DFT results

When tetragonal HfTa2C3 (I4/mmm, tetragonal) (under uniaxial strain of -0.8% in the [100] direction) is calculated with PBEsol, the average volume per atom is 11.3 Å^3/atom.

We ran revPBE on trigonal ordered BeZnS1.5Se0.5 (P3m1, trigonal) and found that its calculated E_gap is 2.12 eV.

We ran PBE on t-HfO2 (+1% equibiaxial strain in (001)) and found that its strain energy E_s is 3.688 meV atom⁻¹ and its average in-plane normal stress (+ tensile, − compressive) is 5.531 GPa.

We ran HSE06@PBE on monoclinic ordered AlP0.5As0.5 (Cm, monoclinic) and found that its calculated E_gap is 2.12 eV.

We ran MACE-MPA-0+D3(BJ) (machine-learned potential) on CdSn5O6 (Cm) (+1.5% uniaxial strain along [100]) and found that its average volume per atom is 18.1 Å^3/atom.

We ran PBEsol on monoclinic NaAgO2 (C2/m, monoclinic) and found that its lattice parameter a is 6.462 Å, its unit-cell parameter b is 2.976 Å, its cell length c is 6.223 Å, its ρ is 5.203 g/cc, its average nearest-neighbor distance ⟨d_NN⟩ is 2.098 Å and its conventional unit cell angle β is 119.7 °.

When cubic CoAl2O4 (Fd-3m, cubic) is calculated with PET-OMat-S (machine-learned potential) (remark: without LO-TO splitting), the highest optical phonon frequency at Γ is 744 cm⁻¹. Measurements on it find a highest zone-centre phonon of 755 cm⁻¹ (single crystal, Raman).

We ran PBEsol on cubic BaTiO3 (Pm-3m, cubic) and found that its ρ is 6.179 g/cc, its average nearest-neighbor distance ⟨d_NN⟩ is 2.151 Å, its lattice parameter a is 3.972 Å and its minimum Ti–neighbor distance d_min is 1.986 Å. Measurements on it find a density of 6.02 g/cm³ (cubic) and a = 4.012 Å (cubic perovskite, phase stable above 393 K).

We ran PET-OMat-S (machine-learned potential) on orthorhombic TiCuAl2 (Pmn2_1, orthorhombic) and found that its average volume per atom is 14.9 Å^3/atom.

When trigonal Mg2ZnO3 (P-3m1, trigonal) (-0.5% equibiaxial strain in (11-20)) is calculated with optB88-vdW, the average volume per atom is 9.7 Å^3/atom.

We ran PBE on defect chalcopyrite ZnGa2Se4 (-2% equibiaxial strain in (001)) and found that its conduction-band effective mass is 0.14 m_0.

We ran r²SCAN on westerveldite (FeAs) (+2.4% equibiaxial strain in (010)) and found that its highest spin magnetic moment among all atomic sites is 2.002 μ_B. Experiment gives unstrained FeAs (MnP type, Pnma) an ordered moment of 0.5 μB (for Fe, double-helical magnetic order).

When cubic Ca3CSe (Pm-3m, cubic) (at the lattice parameters of Ca3CTe) is calculated with PBEsol+D3(BJ), the lowest ω_opt(Γ) (< 0 if imaginary) is -41.72 cm⁻¹.

We ran r²SCAN on zinc-blende HgSe (F-43m, cubic) (+3% equibiaxial strain in (001)) and found that its average volume per atom is 30.0 Å^3/atom. Measurements on unstrained HgSe (F-43m) find a volume of 28.15 Å³/atom (diffraction).

When Sn2SSe (Pmn21) (at 1.5 GPa) is calculated with optB88-vdW, the calculated E_gap is 0.72 eV.

We ran LDA on hexagonal ordered Zr0.5Ti0.5N (P-6m2, hexagonal) (+1.5% equibiaxial strain in (0001)) and found that its calculated E_gap is 0.00 eV.

When orthorhombic ordered Sn0.5Ge0.5Se2 (Cmmm, orthorhombic) is calculated with PBE, the formation energy from the elements is -0.03 eV/atom.

We ran PBEsol on rhombohedral SrZrPd2As2 (R3m, rhombohedral) and found that its average volume per atom is 21.4 Å^3/atom.

When Mg2Hg4Se3Te3 (P3m1) is calculated with r²SCAN, the calculated E_gap is 0.00 eV.

We ran HSE06@PBE on a sheet of Ge2PBr (-1.2% uniaxial strain along the shortest lattice vector) and found that its calculated E_gap is 1.70 eV.

When Pb2ZrTiO6 (I4mm) (-0.75% biaxial strain in the (001) plane) is calculated with PBEsol, the average volume per atom is 13.3 Å^3/atom.

When trigonal HfZrAlN3 (P3m1, trigonal) is calculated with LDA, the calculated E_gap is 0.00 eV.

We ran LDA on cubic perovskite RbCuF3 (at the lattice parameters of RbMnF3) and found that its calculated E_gap is 0.00 eV.

We ran WC on AlB2-type NbB2 (P6/mmm) and found that its average volume per atom is 9.1 Å^3/atom.

We ran SevenNet-l3i5 (machine-learned potential) on zinc-blende Si0.5Ge0.5 and found that its bulk elastic modulus is 79 GPa.

When hexagonal K5AgTe3 (P-62m, hexagonal) (under 1 GPa pressure) is calculated with PBEsol, the average volume per atom is 38.6 Å^3/atom.

We ran LDA (VWN) on epsilon-FeSi-type NiSi (under uniaxial strain of +3% in the [110] direction) and found that its N(E) within ~0.2 eV of E_F is 0.327 states/eV per atom.

When Ba2TiSnO6 (P4/mmm) (-3% biaxial strain in the (110) plane, other dimensions held) is calculated with GLLB-SC, the calculated E_gap is 4.12 eV.

We ran PBEsol on orthorhombic ordered Ba0.5Sr0.5ZrO3 (Pmm2, orthorhombic) (under biaxial strain of +1.5% in the (001) plane, other dimensions fixed) and found that its conduction-band effective mass is 0.54 m_0.

When SnWO5 (Pm) is calculated with PBE0@PBE, the calculated E_gap is 2.80 eV.

We ran MACE-MPA-0 (machine-learned potential) on Hf2PbSiO8 (I-4m2) and found that its lowest ω_opt(Γ) (< 0 if imaginary) is -45.15 cm⁻¹.

We ran PBEsol on cubic SrZrO3 (Pm-3m, cubic) (under 7.5 GPa pressure) and found that its calculated E_gap is 3.28 eV.